Simulation summary

compound  space group  case  experimental value  functional  remark  result
HfRuN2  P-6m2  -  -  rSCAN  -  electronic density of states near the Fermi level (within about 0.2 eV) 0.637 states/eV per atom; average Fermi velocity 2.864 10⁵ m/s
MoSSe  -  sheet  -  GFN1-xTB (tight binding)  without LO-TO splitting  ω_max(Γ) 374 cm⁻¹
W2Mo2Se3Te5  P3m1  (0001)-plane biaxial strain: -0.8%  -  rev-vdW-DF2  -  volume 23 Å³/atom
FeCuIr4Se8  F-43m  uniaxial strain ε = +0.5% along [001]  -  PET-OMat-S (machine-learned potential)  not the ground state  volume 20 Å³/atom
LaYOsMg  F-43m  -  -  DFT (r2SCAN)  -  calculated band-gap energy 0.0 eV
TiNbSi4  Pmma  (001)-plane biaxial strain: -4.5%  -  DFT (PBEsol)  -  electronic density of states near the Fermi level (within about 0.4 eV) 0.349 states/eV per atom; E_strained − E_unstrained 76.90 meV per atom; average in-plane stress (tensile positive) -20.14 GPa
SnGeHf2O6  -  two-dimensional (2D) nanosheet, biaxial in-plane strain ε = +1%  -  PBE0@PBE  doubtful  conduction band minimum below the vacuum level 1.9 eV
Ti2SiTe6  C2/m  (001)-plane biaxial strain: +1%  -  rev-vdW-DF2  -  volume 28 Å³/atom
novgorodovaite (CaCH2O3Cl)  -  -  -  DFT (PBEsol)  doubtful  electron effective mass m* 3.60 m_0
shandite Co3Sn2S2  -  moments aligned ferromagnetically  Co3Sn2S2 (R-3m): saturation moment per atom = 0.1412 μB (single crystal, 50 K, saturation magnetisation from M-H loop)  DFT (r2SCAN)  -  magnetic moment 0.1 μB/atom
w-BN  P63mc  (0001)-plane biaxial strain: +1.5%, cell clamped out of plane  -  DFT (PBE)  -  average nearest-neighbour interatomic distance 1.583 angstrom; minimum distance from N to its nearest neighbors 1.583 angstrom; maximum first-shell N–neighbour separation r_max 1.587 angstrom
GaAl5P6  Cm  -  -  rSCAN  doubtful  electron effective mass m* 0.35 m_0
Ni2Mn2O7  Fd-3m  -  -  PBE+U  -  magnetic moment 0.7 μB/atom
Y2Ni8GaAl  Cmmm  (010)-plane biaxial strain: +0.5%  -  PET-OMat-S (machine-learned potential)  -  volume 14 Å³/atom
Na3LiCl4  P-43m  -  -  DFT-LDA  doubtful  hole conductivity effective mass (directional harmonic mean) 1.966 m_0
Zr4IrCu3  P4/mmm  -  -  MACE-MPA-0 (machine-learned potential)  -  bulk modulus B 119 GPa
Ta2Nb2CN3  I4/mmm  (001)-plane biaxial strain: -1.5%  -  DFT (r2SCAN)  -  electronic density of states near the Fermi level (within about 0.2 eV) 0.432 states/eV per atom; E_strained − E_unstrained 13.08 meV per atom; average in-plane stress (tensile positive) -13.34 GPa
YAuOTe  P3m1  -  -  DFT (PBEsol)  -  electronic density of states near the Fermi level (within about 0.2 eV) 0.343 states/eV per atom; average Fermi velocity 2.989 10⁵ m/s
Sb2Se3  -  two-dimensional (2D) nanosheet  -  DFT (PBE)  -  ionization potential (IP) 5.2 eV
Ge3SiO8  C2/m  -2.4% uniaxial strain along [001]  -  PET-OMAD-S+D3(BJ) (machine-learned potential)  -  volume 9 Å³/atom
Na3SbS4  I-43m  -  -  hybrid DFT (HSE06)  -  calculated band-gap energy 3.1 eV
Na4TlVO4  Pmmn  -  -  DFT (r2SCAN)  -  magnetic moment 0.2 μB/atom
Cr2OSe  R-3m  -  -  DFT (PBE)  -  electronic density of states near the Fermi level (within about 0.2 eV) 0.643 states/eV per atom; average Fermi velocity 3.007 10⁵ m/s; electron spin polarization in an energy window around E_F 57.14 %; largest local magnetic moment (spin contribution) 3.357 μ_B
InGaTe2  -  two-dimensional (2D) nanosheet  -  HSE03  doubtful  ionization potential (IP) 5.6 eV